Relaxed structures from a DFT study of interstitial Co in HfO2 (P42/nmc)

They can include metastable forms and reference structures, such as a clean host or a free molecule. Learned potentials proposed many of the starting structures, and made any amorphous part.

A periodic cell (CoHf20O40, charge -1, net moment 2 μB), relaxed in HSE06 with forces of up to 0.16 eV/Å left:
61
Lattice="3.5764 7.1528 -5.2019 3.5764 7.1528 5.2019 7.1528 -3.5764 -5.2019" pbc="T T T"
O 9.576 2.614 -7.931
O 8.044 4.608 -7.564
Hf 6.312 4.38 -6.467
Hf 9.795 4.403 -6.425
Hf 9.886 7.956 -6.317
O 6.513 6.283 -5.749
O 6.202 2.611 -5.469
O 9.877 2.642 -5.379
O 13.249 9.796 -5.356
O 9.797 6.133 -5.346
O 8.03 4.335 -4.953
O 4.486 4.513 -5.002
O 8.093 0.87 -4.811
O 8.284 7.991 -4.846
O 11.446 7.999 -4.756
Co 6.252 7.796 -4.373
Hf 4.489 2.639 -4.038
Hf 11.491 9.921 -4.005
Hf 8.139 -1.063 -3.917
Hf 8.1 6.086 -3.911
Hf 4.707 -0.876 -3.823
Hf 4.175 6.139 -3.764
Hf 11.563 6.206 -3.81
Hf 7.931 9.732 -3.811
Hf 8.074 2.611 -3.743
O 6.182 6.075 -3.117
O 2.727 2.536 -3.031
O 6.193 2.935 -2.981
O 6.195 10.456 -2.951
O 9.917 2.757 -2.805
O 9.861 9.821 -2.802
O 6.432 -0.852 -2.697
O 9.766 6.212 -2.75
O 4.667 0.948 -2.392
O 8.212 11.823 -2.358
O 4.296 4.49 -2.344
O 8.048 4.467 -2.321
O 4.342 7.893 -2.325
O 8.061 8.116 -2.254
O 11.618 7.74 -2.173
O 8.003 1.284 -2.094
Hf 2.767 0.853 -1.673
Hf 6.167 4.427 -1.417
Hf 6.194 8.032 -1.417
Hf 6.377 11.692 -1.353
Hf 9.837 4.437 -1.263
Hf 9.821 7.974 -1.256
Hf 2.614 4.428 -1.163
O 5.992 6.232 -0.526
O 2.655 2.516 -0.354
O 6.297 9.847 -0.414
O 6.304 2.721 -0.292
O 9.909 6.223 -0.145
O 4.403 4.361 0.247
O 8.007 4.576 0.245
O 8.051 7.958 0.237
O 0.691 0.704 0.287
O 4.45 8.062 0.254
Hf 4.514 6.191 1.176
O 6.349 6.512 2.02
O 4.441 8.116 2.878

A periodic cell (CoHf20O40, charge +2, net moment 3 μB), relaxed in HSE06:
61
Lattice="3.5764 7.1528 -5.2019 3.5764 7.1528 5.2019 7.1528 -3.5764 -5.2019" pbc="T T T"
O 9.809 2.734 -8.028
O 8.019 4.486 -7.553
Hf 6.25 4.479 -6.466
Hf 9.85 4.479 -6.52
O 6.225 6.263 -5.481
O 6.213 2.674 -5.437
O 9.843 2.717 -5.435
O 9.781 6.273 -5.417
O 13.471 9.838 -5.437
O 8.027 0.951 -4.983
O 4.45 4.42 -4.987
O 8.028 4.443 -4.98
O 11.58 8.102 -4.963
O 7.918 8.056 -4.792
Hf 7.919 -0.752 -3.904
Hf 4.488 2.672 -3.85
Hf 8.03 2.696 -3.91
Hf 4.362 6.12 -3.926
Hf 8.142 6.145 -3.901
Hf 11.631 6.342 -3.866
Hf 11.608 9.848 -3.862
Hf 8.122 9.998 -3.925
Co 6.241 8.06 -3.669
O 2.667 2.642 -2.853
O 6.238 6.204 -2.93
O 6.246 9.915 -2.933
O 6.223 -0.916 -2.809
O 6.275 2.735 -2.824
O 9.785 2.653 -2.824
O 9.839 6.304 -2.81
O 9.829 9.807 -2.828
O 8.005 0.874 -2.363
O 4.429 4.481 -2.378
O 8.057 4.515 -2.361
O 11.62 8.055 -2.353
O 8.056 11.636 -2.378
O 4.498 0.935 -2.273
O 7.928 8.046 -2.239
O 4.558 8.069 -2.238
Hf 2.666 0.907 -1.36
Hf 6.273 0.905 -1.271
Hf 2.659 4.49 -1.264
Hf 6.229 4.479 -1.328
Hf 9.789 4.485 -1.268
Hf 9.791 8.065 -1.319
Hf 6.256 11.64 -1.328
Hf 6.243 8.058 -1.003
O 2.674 2.704 -0.281
O 6.164 2.705 -0.237
O 6.274 6.215 -0.205
O 9.856 6.271 -0.216
O 6.206 9.903 -0.209
O 8.055 4.442 0.241
O 4.452 4.546 0.216
O 8.003 8.036 0.35
O 4.478 8.082 0.35
O 0.984 0.911 0.412
Hf 8.007 6.202 1.339
Hf 4.421 6.294 1.354
O 6.241 6.319 2.352
O 4.411 8.025 2.93

A periodic cell (CoHf20O40, charge +6, atomic moments summing to 1 μB), relaxed in r2SCAN with forces of up to 0.24 eV/Å left:
61
Lattice="3.5764 7.1528 -5.2019 3.5764 7.1528 5.2019 7.1528 -3.5764 -5.2019" pbc="T T T"
O 8.184 4.301 -7.628
Hf 6.388 4.308 -6.459
Hf 9.856 4.659 -6.447
O 6.355 6.226 -5.563
O 13.459 9.925 -5.535
O 6.285 2.55 -5.362
O 9.753 6.349 -5.378
O 4.604 4.406 -5.128
O 8.149 4.371 -5.054
O 8.035 8.006 -5.081
O 8.262 0.992 -4.967
O 11.674 8.116 -5.029
Hf 4.531 6.281 -4.379
Hf 8.116 -0.797 -4.01
Hf 4.505 2.596 -4.019
Hf 8.092 6.189 -3.97
Hf 11.703 6.419 -3.869
Hf 7.954 9.584 -3.871
Hf 11.512 9.867 -3.897
Hf 7.99 2.698 -3.798
O 3.097 5.743 -2.967
O 5.971 5.788 -2.957
O 9.868 2.776 -2.947
O 6.409 -0.98 -2.765
O 2.782 2.791 -2.793
O 6.221 2.874 -2.769
O 9.871 6.324 -2.842
O 9.736 9.825 -2.751
O 6.187 9.834 -2.725
O 4.62 0.925 -2.481
O 8.175 4.562 -2.464
O 7.899 7.919 -2.483
O 7.992 1.023 -2.401
O 11.539 8.148 -2.439
O 4.499 7.796 -2.327
O 8.081 11.732 -2.317
Co 4.521 6.047 -1.745
Hf 2.84 0.902 -1.389
Hf 9.951 4.59 -1.372
Hf 9.714 8.021 -1.417
Hf 6.265 0.964 -1.252
O 4.523 4.314 -1.341
Hf 2.481 4.374 -1.309
Hf 6.566 4.393 -1.274
Hf 6.15 11.712 -1.327
Hf 6.248 8.272 -1.211
O 3.145 6.265 -0.499
O 5.891 6.267 -0.478
O 2.779 2.688 -0.156
O 9.914 6.363 -0.2
O 6.329 9.977 -0.166
O 6.289 2.695 -0.088
O 0.97 1.01 0.115
O 7.915 7.973 0.136
O 8.043 4.561 0.201
O 4.497 8.3 0.19
Hf 4.541 6.59 1.334
O 4.494 4.503 1.394
Hf 8.23 6.267 1.369
O 6.389 6.365 2.223
O 4.571 8.135 2.785

A periodic cell (CoHf20O40, charge +4, atomic moments summing to 1 μB), relaxed in r2SCAN:
61
Lattice="3.5764 7.1528 -5.2019 3.5764 7.1528 5.2019 7.1528 -3.5764 -5.2019" pbc="T T T"
O 10.114 2.58 -8.306
O 8.109 4.362 -7.553
Hf 6.245 4.306 -6.542
Hf 9.758 4.649 -6.384
O 6.28 6.202 -5.676
O 13.427 9.87 -5.672
O 6.264 2.545 -5.367
O 9.775 6.335 -5.315
O 4.581 4.334 -4.996
O 8.124 4.401 -4.953
O 7.99 8.027 -4.957
O 8.276 0.977 -4.936
O 11.72 8.037 -4.945
Hf 4.485 6.248 -4.49
Hf 8.088 -0.816 -3.952
Hf 4.469 2.572 -3.945
Hf 8.023 6.251 -3.878
Hf 11.664 6.279 -3.866
Hf 8.029 9.78 -3.874
Hf 11.66 9.81 -3.869
Hf 7.934 2.698 -3.799
O 9.802 2.713 -3.072
O 6.006 6.289 -3.109
O 2.741 2.694 -2.787
O 9.856 6.265 -2.803
O 6.232 9.81 -2.782
O 9.826 9.806 -2.793
O 6.356 -0.968 -2.726
O 6.199 2.738 -2.721
O 4.559 0.845 -2.384
O 8.002 0.932 -2.373
O 8.017 4.556 -2.35
O 8.027 7.959 -2.364
O 11.644 8.105 -2.35
O 8.042 11.671 -2.315
O 4.46 8.021 -2.164
O 4.51 4.456 -2.121
Co 4.488 6.236 -1.911
Hf 2.763 0.881 -1.385
Hf 9.885 4.596 -1.363
Hf 9.826 8.028 -1.374
Hf 6.215 11.611 -1.373
Hf 6.277 0.881 -1.237
Hf 2.61 4.287 -1.248
Hf 6.376 4.265 -1.172
Hf 6.336 8.214 -1.238
O 3.129 6.244 -0.63
O 5.854 6.247 -0.635
O 2.676 2.599 -0.193
O 9.871 6.359 -0.172
O 6.317 9.901 -0.188
O 6.359 2.573 -0.105
O 0.838 1.005 0.185
O 7.873 7.939 0.244
O 7.996 4.511 0.257
O 4.475 8.141 0.328
O 4.529 4.358 0.356
Hf 4.492 6.247 1.272
Hf 8.198 6.219 1.395
O 6.333 6.257 2.124
O 4.512 8.015 2.866

A periodic cell (CoHf20O40, charge -2, atomic moments summing to 1 μB), relaxed in r2SCAN with forces of up to 0.10 eV/Å left:
61
Lattice="3.5764 7.1528 -5.2019 3.5764 7.1528 5.2019 7.1528 -3.5764 -5.2019" pbc="T T T"
O 9.834 2.528 -8.141
O 7.998 4.244 -7.345
Hf 6.123 4.513 -6.55
Hf 9.784 4.602 -6.431
O 9.901 2.738 -5.524
O 6.183 2.78 -5.482
O 6.271 6.231 -5.514
O 9.762 6.405 -5.509
O 13.631 10.006 -5.469
O 4.431 4.549 -4.976
O 7.977 0.985 -4.861
O 11.655 8.079 -4.869
O 8.181 4.483 -4.778
O 7.829 8.068 -4.785
Hf 4.482 2.794 -3.979
Hf 8.003 9.948 -3.959
Hf 8.027 -0.861 -3.937
Hf 11.743 6.3 -3.922
Hf 4.467 6.354 -3.922
Hf 8.098 6.297 -3.833
Hf 8.089 2.736 -3.729
Hf 11.548 9.849 -3.71
O 6.207 2.525 -2.951
O 6.268 9.49 -3.017
O 6.216 -1.145 -2.947
O 2.753 2.691 -2.903
O 9.973 2.686 -2.929
O 6.232 6.249 -2.909
O 9.982 6.171 -2.941
O 9.723 9.687 -2.842
O 4.503 4.42 -2.382
O 7.941 11.479 -2.368
O 8.125 0.453 -2.346
O 4.397 7.91 -2.332
O 11.617 8.03 -2.252
O 4.516 0.718 -2.243
O 8.075 4.696 -2.225
O 8.1 7.786 -2.183
Hf 10.083 4.607 -1.433
Hf 6.229 8.115 -1.416
Hf 6.447 1.069 -1.343
Hf 2.734 4.589 -1.348
Hf 6.185 11.818 -1.252
Hf 2.82 0.949 -1.19
Hf 6.199 4.577 -1.243
Hf 9.836 8.133 -1.204
Co 8.209 3.183 -0.996
O 5.943 2.696 -0.255
O 2.698 2.814 -0.319
O 9.844 6.259 -0.27
O 6.238 6.392 -0.269
O 6.279 9.873 -0.334
O 1.029 0.959 0.203
O 4.467 4.588 0.227
O 4.424 8.161 0.209
O 8.12 8.098 0.346
O 7.801 4.481 0.477
Hf 4.542 6.384 1.204
Hf 8.042 6.34 1.321
O 6.261 6.046 2.28
O 4.692 7.991 2.772
